Computed values

Formula; Symmetry; System; Theory; Remark; Result; experimental value
NbTaNa2O6; R-3, #148; -2% uniaxial strain along [0001]; HSE06@PBE; -; calculated Eg (direct) 4.114 eV; -
SnGeSb2Te5; R3m, #160; -3.6% biaxial strain in the (0001) plane; r2SCAN+rVV10; -; mean atomic volume 30.7 Å³ per atom; -
SnAu3; P-6m2, #187; -; AM05; doubtful: it includes the strain energy of another functional's geometry; E_f 0.07 eV atom⁻¹; -
Pb3GeSe4; Pm-3m, #221; on the lattice of Ba3GeSe4; DFT-PBEsol; -; "Poisson's ratio from the Hill-averaged bulk and shear moduli 0.137; longitudinal sound speed in the polycrystalline material 2.729 km s⁻¹; speed of sound (shear waves, polycrystal) 1.771 km s⁻¹; Debye temperature derived from elastic moduli 181.1 K"; -
YScN2; P4/mmm; -; MACE-MPA-0 (machine-learned potential); -; bulk modulus B0 184 GPa; -
Al2InScN4; P3m1, #156; -; DFT-PBE; -; static k value 11.3; -
SnPb3S4; P4/mmm, #123; +0.8% biaxial strain in the (110) plane; PBE0; -; calculated band gap 0.40 eV; -
Sb3N5; Imm2, #44; -; DFT (r2SCAN); -; "ρ 6.715 g/cm^3; average nearest-neighbour interatomic distance 2.017 Å; unit-cell parameter a 3.161 Å; lattice parameter b 13.76 Å; c-axis length 4.951 Å; mean first-shell distance ⟨R⟩ for the Sb site 2.039 Å"; -
ordered In0.5Ga0.5N; P-4m2, #115; +1% biaxial strain in the (001) plane, other dimensions held; PET-OMAD-S (machine-learned potential); without LO-TO splitting; highest-frequency Γ mode without LO–TO splitting 590 1/cm; -
PbGe15; P3m1, #156; -; PET-OMat-S (machine-learned potential); -; bulk modulus B0 50 GPa; -
beta-magnesium chloride; P-3m1, #164; +1% biaxial strain in the (0001) plane; DFT (LDA); -; mean atomic volume 21.0 Å³ per atom; unstrained MgCl2 (P-3m1): volume = 22.68 Å³/atom (diffraction)
indium monotelluride; P63/mmc, #194; -; PBE+D4+SOC; doubtful: the gap is so narrow that the bands may be crossed or inverted; calculated band gap 0.14 eV; InTe (P63/mmc): band gap = 1.8 eV (film, 2 layers, scanning tunnelling spectroscopy)
TiSi4C5; R3m, #160; -; GFN1-xTB (tight binding); -; average electron effective mass 1.72 m0; -
CdSc3C; Pm-3m, #221; -; DFT-PBE; -; "ρ 4.514 g/cm^3; average nearest-neighbour interatomic distance 2.474 Å; unit-cell parameter a 4.569 Å; Cd-site bond length averaged over the 12 nearest neighbours 3.231 Å"; -
AlGaIn2Se6; P-6m2, #187; -; SevenNet-0 (machine-learned potential); -; "elastic stiffness constant C44 17.94 GPa; Poisson's ratio from the Hill-averaged bulk and shear moduli 0.446"; -
zinc thioaluminate; -; sheet; DFT-PBE; -; ionisation energy 5.03 eV; -